Computed values

Calculations on Pb₆S₂TeSe₃ [Amm2, orthorhombic] with optB86b-vdW yield a mean atomic volume of 29.1 Å^3/atom.
With GGA-PBEsol, we obtain for Ca₂PtGaN [P4/mmm, tetragonal] a mean atomic volume of 18.8 Å^3/atom.
Calculations on rhombohedral LaFeO₃ [R-3c, rhombohedral] (-3% uniaxial strain parallel to [0001]) with r2SCAN+rVV10 yield a mean atomic volume of 11.8 Å^3/atom. Measurements on unstrained LaFeO3 (Pnma) find a volume of 12.10 Å³/atom (50 K, diffraction).
Calculations on SnSi5N8 [Pm] with GGA-PBEsol yield a mean atomic volume of 11.3 Å^3/atom.